## orthorhombic Ga₃Co₃V₂ (Immm)
LDA results
E_f: -0.35 eV/atom

## monoclinic Cd₂AgTlSe₄ (Cm)
r²SCAN results
elastic shear modulus: 13 GPa
tensile modulus: 36 GPa

## orthorhombic NiFe₂B (Pnma), (121) facet
r²SCAN results
specific surface energy: 2.53 J/m2

## orthorhombic SiSe (silicon monoselenide) (Cmc2₁)
an optimally tuned hybrid with spin-orbit coupling results
calculated band-gap energy: 1.28 eV

## Mg3Rh4Sb (R-3m)
r²SCAN results
calculated band-gap energy: 0.00 eV

## orthorhombic ordered Mg₀.₅Zn₀.₅S (Pna2₁), temperature: 600, bands: hse06, carriers: holes, doping: 19
derived from AMSET without the carriers' screening of phonons (r²SCAN's bands fitted to HSE06's, with spin-orbit coupling), and from the phonons' Boltzmann equation (r²SCAN+rVV10) results
peak p-type ZT at 600 K with the lattice thermal conductivity scaled from 300 K: 0.074

## monoclinic AlGaCu₂Se₂S₂ (C2)
r²SCAN results
remark: with a line 97% as strong at 400 cm⁻¹
strongest IR peak position: 417 1/cm

## Heusler AlTiCo₂
r²SCAN results
B_0: 173 GPa

## SrNi5As3 (Cmcm), (001) surface, no spin
r²SCAN results
specific surface energy: 1.29 J/m2

## tetragonal Au₂YSi₂ (I4/mmm), wavelength: 633, thickness: 10
PBEsol results
smallest eigenvalue of the plasma frequency tensor: 4.98 eV
median-to-maximum ratio of the plasma frequencies along the three principal axes: 1
reflectance R at λ = 633 nm: 51 %
−ε′/ε″ (633 nm): 0.00
lightness in CIE L*a*b* colour space: 77
a* value: 0.00

## Cs2Sn2O3 (Pnma)
AMSET without the carriers' screening of phonons (r²SCAN's bands fitted to HSE06's, with spin-orbit coupling) results
electron mobility at 900 K (AMSET): 1 cm2/V·s
maximum n-type power factor at 900 K (AMSET): 2.4 μW/(cm K²)
AMSET-predicted Seebeck coefficient α at 900 K for 10¹⁹ cm⁻³ electron doping: -570 μV/K
peak n-type ZT at 900 K with an assumed lattice thermal conductivity: 0.21
μ_e (AMSET, 900 K, second-best axis): 0.0 cm2/V·s
polar optical phonon scattering rate of electrons in the pure crystal at 900 K: 1195.5 per ps

## orthorhombic Ga₂Au₃Pt (Cmc2₁)
the Boltzmann equation for a metal (on r²SCAN's electron-phonon coupling, with PBEsol's spin-orbit correction) results
conduction-electron mean free path at 300 K calculated with r2SCAN plus any correction for spin-orbit interaction: 4.7 nm
resistivity due to phonon scattering at 300 K, calculated with the r2SCAN functional and any correction for spin-orbit interaction: 38.16 uOhm cm
electrical resistivity of a square nanowire 8 nm wide at 300 K (r2SCAN, with any SOC correction): 49.2 uOhm cm
electron Drude lifetime τ_D at T = 300 K from r2SCAN, with spin–orbit correction if any: 5.8 fs
ratio of the resistivity along the least conductive direction to that along the most conductive: 1.29
smallest principal value of the phonon-limited resistivity tensor at 300 K: 35.10 uOhm cm

## cubic ZnRh₂W (Fm3̄m)
r²SCAN results
rms Fermi velocity: 2.66 10⁵ m/s
a-axis plasma frequency: 3.79 eV
plasma frequency along the b axis: 3.79 eV
intraband plasma frequency for c-axis polarisation: 3.79 eV

## SrPbTi2O6 (P4/mmm)
r²SCAN results
elastic shear modulus: 110 GPa
tensile modulus: 276 GPa

## YScZn (P4/nmm), wavelength: 633, thickness: 10
PBEsol, from the optical spectrum results
plasma frequency of the conduction electrons: 2.45 eV

## half-Heusler IrZrAs
r²SCAN results
net magnetization: 0.00 μ_B/atom

## ErNi2P2 (I4/mmm)
r²SCAN+rVV10 results
B_0: 169 GPa

## monoclinic GaZnAgTe₃ (Cm)
r²SCAN+rVV10 results
crystal density: 5.87 g/cc
energy above the lowest-energy combination of other phases: 17 meV per atom
atomisation energy per atom: 2.93 eV/atom

## orthorhombic TaZn₂N₃ (Cmc2₁)
G₀W₀@r²SCAN results
minimum vertical gap from one-shot GW before the excitonic correction: 3.87 eV

## triclinic CrAgF₆ (P1̄)
r²SCAN results
highest Γ-point phonon frequency without LO–TO splitting: 640 1/cm
strength of the most intense infrared absorption line normalised to the summed strength of all lines: 34 %
IR intensity of the strongest mode: 1002 km/mol per formula unit
total IR intensity per unit volume: 28.61 km/mol per Å³
wavenumber of the most intense infrared absorption band: 553 1/cm

## MgZr2 (R-3m)
r²SCAN results
electrical resistivity of a square nanowire 8 nm wide at 300 K (r2SCAN, with any SOC correction): 56.6 uOhm cm
electron Drude lifetime τ_D at T = 300 K from r2SCAN, with spin–orbit correction if any: 7.1 fs
phonon-limited resistivity at 77 K from the Ziman formula (r2SCAN, including any spin-orbit correction): 11.25 uOhm cm
r2SCAN plasma energy including any spin-orbit correction: 3.45 eV
relative increase in electron-phonon resistivity with temperature at 300 K in r²SCAN (spin-orbit correction included, if any): 0.348 % per K
ratio of the resistivity along the least conductive direction to that along the most conductive: 5.24

## double perovskite TaYbBa₂O₆
r²SCAN results
E_f: -3.38 eV/atom

## chalcopyrite cadmium silicon diarsenide, start: r²SCAN
GW (G₀W₀@r²SCAN) results
calculated band-gap energy: 1.57 eV
observed: band gap 1.55 eV

## Ba3TiNb4O15 (Pc)
r²SCAN results
net magnetization: 0.00 μ_B/atom

## scheelite-type yttrium vanadate (I4₁/a), (114) facet
r²SCAN+rVV10 results
specific surface energy: 1.21 J/m2

## rhombohedral Sc₂Zn₂O₅ (R3m)
HSE06 results
calculated min. direct gap: 4.26 eV

## monoclinic ZnIrTb₂ (P2₁/m)
phonons alone in r²SCAN, at 300 K results
electron λ_mfp (300 K, r2SCAN): 3.8 nm

## monoclinic GdK₃I₆ (C2)
r²SCAN+rVV10 results
largest e_33 over all crystal orientations: 0.02 C/m2
maximum effective transverse piezoelectric coefficient e31,f: 0.04 C/m2
piezoelectric d coefficient for hydrostatic loading: 0.8 pC/N
algebraically smallest principal piezoelectric strain constant under a polar-axis field: -2.5 pC/N

## cubic Zn₃Zr₃O (Fd3̄m)
PBEsol results
elastic shear modulus: 75 GPa
tensile modulus: 191 GPa

## rhombohedral AlCdSbSe (R3m)
HSE06 results
net magnetization: 0.00 μ_B/atom

## hexagonal AlIrY (P6̄2m)
r²SCAN, with independent particles results
extinction coefficient k of the film at 193 nm: 1.98
thin-film refractive index (n) at λ = 193 nm: 1.40

## Cs12Rb3Au4 (Im-3m), (310) surface
r²SCAN results
remark: perhaps lowered by a distortion
specific surface energy: 0.10 J/m2